| crystal | symmetry | system | measured | functional | remark | result |
|---|---|---|---|---|---|---|
| HfZrNb$_{2}$Si$_{2}$ | I4mm | - | - | HSE06 | - | calculated band gap 0.00 eV |
| PdPt$_{5}$Fe$_{2}$ | I4/mmm | - | - | HSEsol | not the ground state | density of states within about 0.2 eV of the Fermi level 0.393 states/eV per atom; spin polarisation near the Fermi level -21.77 %; largest spin moment on one atom 3.819 μB |
| Cs2KLuCl6 | Fm-3m | - | - | PBEsol | - | formation energy -2.20 eV per atom |
| Mn$_{2}$ZnGaGe$_{2}$ | Cmcm | - | - | r2SCAN | doubtful | energy of mixing from MnGaGe and MnZnGe in the I4/mmm structure 5.064 meV/atom |
| CuAl$_{3}$As$_{2}$Se$_{2}$ | P$\bar{4}$m2 | - | - | HSE06 | - | calculated band gap 2.07 eV |
| SrGe2Se3 | P-3m1 | - | - | HSE06 | - | electron effective mass 0.20 electron masses |
| tetragonal hafnium(IV) oxide | - | ε_[001] = +3%, uniaxial | unstrained HfO2 (P21/c): volume = 11.53 Å³/atom (diffraction) | LDA | - | volume 10.8 Å³ per atom |
| In3Ga3N2P2As2 | P1 | - | - | HSE06 | - | volume 19.9 Å³ per atom |
| Cr$_{6}$N | P$\bar{3}$1m | - | - | HSE06 | - | formation energy 1.04 eV per atom |
| B2 NiMn | Pm$\bar{3}$m | - | - | PBEsol | - | magnetic moment 2.16 μB per atom |
| ZrAuRh | I4mm | - | - | PBEsol | - | resistivity times mean free path, ρλ (along c) 20.13 10⁻¹⁶ Ω m² |
| Mg4IrCu | I422 | - | - | AM05 | - | formation energy -0.21 eV per atom |
| hexagonal tungsten monocarbide | P$\bar{6}$m2 | biaxially strained by +3% in the (11$\bar{2}$0) plane | unstrained WC (P-6m2): volume = 10.38 Å³/atom (diffraction) | OFR2 | - | volume 10.9 Å³ per atom |
| HfW$_{2}$C$_{2}$ | C2/m | - | - | PBEsol | - | volume 12.2 Å³ per atom |
| LaSn$_{3}$P$_{4}$ | Pm$\bar{3}$m | - | - | LDA | - | volume 22.5 Å³ per atom |
| RbBrF2 | P63/mmc | - | - | AM05 | - | hole mass (harmonic mean over directions) 3.147 m_e; elastic constant C11 23.59 GPa; elastic constant C12 12.14 GPa; elastic constant C13 15.10 GPa; elastic constant C33 28.88 GPa |
| chalcopyrite zinc tin diarsenide | I$\bar{4}$2d | biaxially strained by -1% in the (001) plane | unstrained ZnSnAs2 (I-42d): volume = 25.04 Å³/atom (diffraction) | HSE06 | - | volume 25.2 Å³ per atom |
| lithium metathiogermanate (Li$_{2}$GeS$_{3}$) | Imm2 | - | - | HSE06 | - | calculated band gap 2.35 eV |
| CoPdNi$_{2}$ | R3m | - | - | HISS | doubtful: the cell isn't fully relaxed | density of states within about 0.2 eV of the Fermi level 0.302 states/eV per atom; spin polarisation near the Fermi level -25.70 %; largest spin moment on one atom 1.962 μB |
| Sr$_{2}$AgAuCo$_{2}$Si$_{4}$ | C222 | - | - | rev-vdW-DF2 | doubtful: it includes the strain energy of another functional's geometry | formation energy -0.35 eV per atom |
| 1T-NbTe2 | P-3m1 | at 0.5 GPa | NbTe2 (C2/m) at ambient pressure: volume = 26.20 Å³/atom (diffraction) | HSE06+D3(BJ) | - | volume 23.7 Å³ per atom |
| ZnSnBi$_{2}$ | I$\bar{4}$2d | - | - | PBEsol | without LO-TO splitting | highest zone-center phonon 171 cm⁻¹ |
| Zn$_{2}$Cd$_{3}$SSe$_{4}$ | Imm2 | biaxially strained by +1.5% in the (001) plane | - | r2SCAN | - | energy relative to the unstrained cell 1.966 meV/atom; mean in-plane stress, positive in tension 0.809 GPa |
| LaZn$_{3}$Ga | I4mm | - | - | PBEsol+D3(BJ)+SOC | - | density of states within about 0.2 eV of the Fermi level 0.416 states/eV per atom |